Q: What does r²SCAN give for Ga<sub>2</sub>MgSc<sub>2</sub>Zn [No. 187]?
A: The Sc 3d partial density of states at the Fermi level per eV per Sc atom is 1.27, the Zn 3d partial density of states at the Fermi level per eV per Zn atom is 0.025, the Ga 4s partial density of states at the Fermi level per eV per Ga atom is 0.008 and the Ga 4p partial density of states at the Fermi level per eV per Ga atom is 0.44.

Task: estimate the r²SCAN result for InMg<sub>2</sub>Pd<sub>3</sub> [No. 164].
Answer: avg. Bader charge (Mg) 1.59 e, avg. Bader charge (Pd) -1.21 e and avg. Bader charge (In) 0.44 e

Task: estimate the HSE result for Fe<sub>3</sub>O<sub>12</sub>Te<sub>4</sub> [No. 14].
Answer: theoretical band-gap energy 2.0 eV

Task: estimate the r²SCAN result for B<sub>4</sub>Mo<sub>3</sub>Nb [No. 38].
Answer: mean Bader basin volume V<sub>Bader</sub> of Nb 11.8 Å3, mean Bader basin volume V<sub>Bader</sub> of Mo 13.0 Å3 and mean Bader basin volume V<sub>Bader</sub> of B 8.4 Å3

Task: estimate the r²SCAN result for CuPdRhTi [No. 47].
Answer: DOS at E<sub>F</sub> 0.19 per eV per atom

Task: estimate the r²SCAN result for CaYSn2 [Pmc21].
Answer: cell volume per atom 29 A^3/atom

Q: What does r2SCAN+SOC give for Fe<sub>2</sub>Rh [No. 63]?
A: The magnetocrystalline anisotropy constant is 0.062 MJ/m³, the magnetic anisotropy energy (MAE) is 0.0075 meV per magnetic atom and the magnetization due to electron spin is 2.13 T.

Task: estimate the HSE result for ordered SnSe<sub>0.5</sub>S<sub>0.5</sub> [No. 160].
Answer: theoretical minimum direct band gap 1.19 eV, theoretical band gap with SOC 0.10 eV and theoretical direct band gap with SOC 1.05 eV

Task: estimate the r²SCAN result for Ru-99 Mossbauer data on Ba<sub>3</sub>HfO<sub>9</sub>Ru<sub>2</sub> [No. 194].
Answer: Ru Mössbauer isomer shift with respect to ruthenium metal -0.26 mm/s, quadrupole coupling eQV_zz at the Ru site 0.78 mm/s, V<sub>zz</sub> at the Ru nucleus 10.0 ×10²¹ V/m² and EFG asymmetry (Ru) 0.03

Task: estimate the r2SCAN+rVV10 shifted to the HSE06 gap result for F<sub>7</sub>GeTl<sub>3</sub> [No. 8].
Answer: refractive index n (λ → ∞) 1.77, clamped-ion dielectric permittivity ε(∞) 3.14, RI at 589 nm 1.81, long-wavelength birefringence 0.073, double refraction for 589 nm light 0.087 and Abbe no. 26

Task: estimate the r²SCAN result for AlMg<sub>2</sub>Sc<sub>3</sub> [No. 164].
Answer: C<sub>abs</sub>/V of a small sphere in water (400–700 nm) 20 μm²/μm³ and C<sub>abs</sub>/V of a small sphere in water (700–1350 nm) 4.9 μm²/μm³

In the lab, OTi (Fm-3m) shows a volume of 9.89 Å³/atom (diffraction).
Task: estimate the r2SCAN+U result for OTi [No. 1].
Answer: cell volume per atom 11 A^3/atom

Task: estimate the r²SCAN result for BaGaIn [No. 187].
Answer: unscreened plasma frequency 3.02 eV, r.m.s. Fermi speed 4.69 ×10⁵ m/s, bulk resistivity × electron mean free path 28.4 ×10⁻¹⁶ Ω m², smallest principal plasma frequency 1.75 eV, ħω_p (max) 3.49 eV and resistivity–mean free path product along the best axis 22.1 ×10⁻¹⁶ Ω m²

Task: estimate the r²SCAN result for AcH(CN<sub>2</sub>) [No. 11].
Answer: hole effective mass at 20° from [10−1] 1.3 m_e, hole effective mass at 9° from [101] 1.9 m_e and effective hole mass parallel to b 3.1 m_e

Q: What does r²SCAN give for Al<sub>5</sub>La<sub>2</sub>Zn<sub>12</sub> [No. 166]?
A: The unscreened Drude plasma frequency ħω_p is 4.28 eV, the smallest principal Drude plasma energy ħω_p is 4.20 eV, the energy of the lowest plasmon mode is 13.15 eV, the plasmonic figure of merit −ε′/ε″ at 633 nm is 0.30, the solar-weighted absorptance of an optically thick sample is 30 % and the visible light transmission (VLT) through a 10 nm film is 11 %.

Task: estimate the r2SCAN+rVV10 result for BiCsMgTe<sub>3</sub> [No. 11].
Answer: CBM effective mass 0.32 m_e

Q: What does r2SCAN+rVV10 give for Cl<sub>8</sub>NaPb<sub>2</sub>Sc [No. 10]?
A: The V<sub>zz</sub> at the Sc nucleus is -0.53 ×10²¹ V/m², the EFG asymmetry (Sc) is 0.61, the magnitude of the Sc quadrupole coupling constant is 2.84 MHz and the Sc NQR frequency ν<sub>NQR</sub> (highest line) is 0.585 MHz.

Q: What does r²SCAN give for B<sub>4</sub>WY [No. 55]?
A: The E(VB) − E(VB−1) is 0.00 eV.

Task: estimate the r²SCAN result for B<sub>2</sub>CoFeSc [No. 119].
Answer: magnetic transition temperature from mean-field theory (MFT) 595 K and paramagnetic Curie–Weiss temperature 528 K

Q: What does r²SCAN give for Ba2CaMg3Sn4 [P-4m2]?
A: The DOS at E<sub>F</sub> is 0.33 per eV per atom.

Task: estimate the r²SCAN result for Cu<sub>4</sub>InY<sub>5</sub> [No. 123].
Answer: reflectance at 450 nm 42 %, reflectance at 550 nm 42 %, reflectance at 633 nm 46 % and reflectance at 650 nm 47 %

Q: What does r²SCAN give for Hf<sub>3</sub>Sc [No. 59]?
A: The real part of the dielectric constant at a wavelength of 633 nm is 7.0 and the imaginary part of the dielectric function at 633 nm is 21.

Q: What does r²SCAN give for PtCu4Zn3 [Pmma]?
A: The C<sub>abs</sub>/V of a small sphere in water (400–700 nm) is 23 μm²/μm³ and the C<sub>abs</sub>/V of a small sphere in water (700–1350 nm) is 2.1 μm²/μm³.

Q: What does r²SCAN give for Ca<sub>11</sub>O<sub>24</sub>Re<sub>4</sub> [No. 80]?
A: The DOS at E<sub>F</sub> is 0.12 per eV per atom.